When orthorhombic F4 In1 Ni1 (space group Amm2) is calculated with r2SCAN+U, the enthalpy of formation is -2.29 eV per atom.
When delafossite AgInO2 (space group R-3m) is calculated with DFT-HSE06, the calculated Eg is 1.62 eV. In experiments on it, the band gap is 1.92 eV (α, delafossite).
We ran r2SCAN+U+rVV10 on rhombohedral Co1 K1 O4 V1 (space group R-3) and found that its density is 3.36 g/cm3 and its decomposition energy (negative if stable) is -16 meV atom⁻¹.
When monoclinic Al2 Be2 O5 (space group C2/c) is calculated with DFT-PBE, the enthalpy of formation is -2.78 eV per atom.
We ran r2SCAN+U on monoclinic Fe1 Ir1 O4 (space group P2_1/c) and found that its enthalpy of formation is -1.24 eV per atom.
We ran DFT-r2SCAN on TiWMoOs (space group F-43m) and found that its atomic volume is 15.2 Å^3/atom.
We ran DFT-PBE on hexagonal Mo1 N4 V3 (space group P6_3/mmc) and found that its density is 7.06 g/cm3, its decomposition energy (negative if stable) is 0 meV atom⁻¹, its E_coh is 6.42 eV per atom and its density of states at the Fermi level is 0.20 per eV per atom.
When EuIF (space group P4/nmm) is calculated with DFT-r2SCAN, the calculated Eg is 1.45 eV.
When RbBe2CN3 (space group Cmcm) is calculated with r2SCAN+rVV10, the atomic volume is 14.2 Å^3/atom.
We ran DFT-r2SCAN on trigonal Al1 Mo2 O8 Rb1 (space group P-3m1) and found that its clamped-ion permittivity ε∞ computed with the r2SCAN functional is 2.87.
When Li2BaGeS4 (space group I-42m) is calculated with an optimally tuned hybrid (PBE-based, with a spin-orbit correction), the calculated lowest direct band gap minus fundamental band gap from the optimally tuned hybrid is 0.00 eV.
We ran DFT-r2SCAN on ScAlO3 (space group R-3) and found that its atomic volume is 10.0 Å^3/atom. Experimentally, ScAlO3 (Pnma) has a volume of 9.30 Å³/atom (293 K, diffraction).
When Cs3Au3Bi2 (space group R-3m) is calculated with r2SCAN+rVV10, the shear modulus of elasticity is 7 GPa and the elastic modulus (E) is 20 GPa.
When orthorhombic ordered K0.5Li0.5BO2 (space group Pmn2_1) is calculated with DFT-HSE06, the net magnetic moment μ is 0.00 Bohr magnetons per atom.
We ran DFT-PBE on CeIr2BeSi (space group P4/nmm) and found that its net magnetic moment μ is 0.14 Bohr magnetons per atom.
When rhombohedral Bi1 Cr1 O6 Sr1 Tc1 (space group R3) is calculated with r2SCAN+U, the density is 7.39 g/cm3 and the decomposition energy (negative if stable) is 28 meV atom⁻¹.
We ran DFT-r2SCAN on Mn2VAl (space group Fm-3m) and found that its enthalpy of formation is -0.36 eV per atom.
We ran rev-vdW-DF2 on β-Ga2Se3 (space group Cc) and found that its atomic volume is 25.1 Å^3/atom. Experimentally, it has a volume of 24.56 Å³/atom (diffraction).
When rhombohedral Co1 Na1 S2 (space group R-3m) is calculated with DD-r2SCANH, the calculated Eg is 2.00 eV.
When RbSr2InBr6 (space group Pmn21) is calculated with DFT-HSE06, the calculated Eg is 4.35 eV.
When rhombohedral Ag1 F6 Tl1 (space group R-3) is calculated with DFT-r2SCAN, the largest site-resolved magnetic moment is 0.95 Bohr magnetons, the saturation magnetization is 0.00 T and the energy by which FM order is favored over the best competing order is -14 meV per magnetic atom.
We ran PBEsol, on the structure from HSEsol on NaMgAs (space group Pnma) and found that its ε∞ (PBEsol) is 9.05.
When tetragonal Cu1 O6 Pb2 Te1 (space group I4/m) is calculated with r2SCAN+rVV10, the atomic volume is 12.8 Å^3/atom.
When tetragonal Ga1 Ir2 La1 Sn1 (space group P4/nmm) is calculated with DFT-PBE, the calculated Eg is 0.00 eV.